{"formula": "cubic iron triantimonide (FeSb3)", "sg": "Im-3", "xc": "DFT-PBE", "density of states within about 0.4 eV of the Fermi energy [states/eV per atom]": 0.736, "spin polarisation of the electronic states near the Fermi level [%]": -68.87, "max. atomic spin moment m_s [Bohr magnetons]": 1.006}
{"formula": "trigonal potassium hexafluorotitanate(IV) (K2TiF6)", "sg": "P-3m1", "xc": "DFT (r2SCAN)", "volume [Å^3/atom]": 14.4, "experiment": "volume 14.63 Å³/atom (diffraction)"}
{"formula": "tetragonal Sr2MnCoO6", "sg": "P4/mmm", "xc": "PET-OMat-S (machine-learned potential)", "bulk elastic modulus [GPa]": 122}
{"formula": "antimony oxysulfide (Sb2OS2)", "case": "sheet, +2.4% in-plane uniaxial strain perpendicular to the shortest lattice vector", "xc": "LAK", "E_vac − E_CBM [eV]": 3.15}
{"formula": "rhombohedral Nb2CGe", "sg": "R-3m", "xc": "DFT-PBEsol", "remark": "doubtful: it includes the strain energy of another functional's geometry", "formation enthalpy [eV/atom]": -0.51}
{"formula": "orthorhombic GaAlN2", "sg": "Pmn2_1", "case": "+3% biaxial (100) strain at constant perpendicular cell length", "xc": "GLLB-SC", "calculated E_g (direct) [eV]": 3.885}
{"formula": "face-centered cubic nickel", "xc": "DFT (LDA)", "density of states within about 0.2 eV of the Fermi energy [states/eV per atom]": 1.636, "⟨v_F⟩ [10⁵ m/s]": 2.900, "spin polarisation of the electronic states near the Fermi level [%]": -78.26, "arithmetic mean of the Voigt and Reuss shear moduli [GPa]": 116.8, "aggregate Young's modulus Y (VRH) [GPa]": 304.1, "C11 [GPa]": 354.3, "experiment": "shear modulus 79 GPa (fcc, commercial purity), Young's modulus 210 GPa (298 K), C11 250.8 GPa (10 MHz pulse-echo)"}
{"formula": "monoclinic PdNi3Ge4", "sg": "Pm", "case": "-2.4% (010) biaxial strain", "xc": "DFT-PBE", "density of states within about 0.2 eV of the Fermi energy [states/eV per atom]": 0.287}
{"formula": "cubic KLaZr2O6", "sg": "Fm-3m", "xc": "DFT-PBEsol", "calculated E_g (direct) [eV]": 2.487}
{"formula": "tetragonal Pb2CuTeO6", "sg": "I4/m", "case": "+2% (001) biaxial strain", "xc": "DFT (r2SCAN)", "ε_⊥ (normal to the (001) plane) [%]": -2.919}
{"formula": "trigonal Zn4S2SeTe", "sg": "P3m1", "case": "ordering with P3m1 symmetry, 20% of pairs unlike", "xc": "PET-OMat-S (machine-learned potential)", "volume [Å^3/atom]": 23.3}
{"formula": "hcp hafnium metal", "case": "-0.75% (10-10) biaxial strain", "xc": "DFT (r2SCAN)", "density of states within about 0.2 eV of the Fermi energy [states/eV per atom]": 0.653, "⟨v_F⟩ [10⁵ m/s]": 4.698, "ΔE vs. the undeformed cell [meV/atom]": 1.577, "average in-plane stress (tensile positive) [GPa]": -1.657}
{"formula": "Ba2ZrTiO6", "sg": "Pmm2", "case": "+0.75% shear strain between [001] and [100]", "xc": "DFT-PBE", "remark": "doubtful: the cells may differ in a second way, such as a distortion that only some of them made, so their differences needn't come from the stated change", "electron band mass [m_0]": 0.75}
{"formula": "hexagonal Li6CSe", "sg": "P-6m2", "xc": "PET-MAD-S 1.6 (machine-learned potential)", "volume [Å^3/atom]": 13.3}
{"formula": "rhombohedral In2NP", "sg": "R3m", "xc": "PET-OMAD-S (machine-learned potential)", "volume [Å^3/atom]": 20.2}
{"formula": "trigonal NbMoS3Se", "sg": "P3m1", "case": "pressurized to 6 GPa", "xc": "DFT (r2SCAN)", "remark": "doubtful", "density of states within about 0.4 eV of the Fermi energy [states/eV per atom]": 0.343}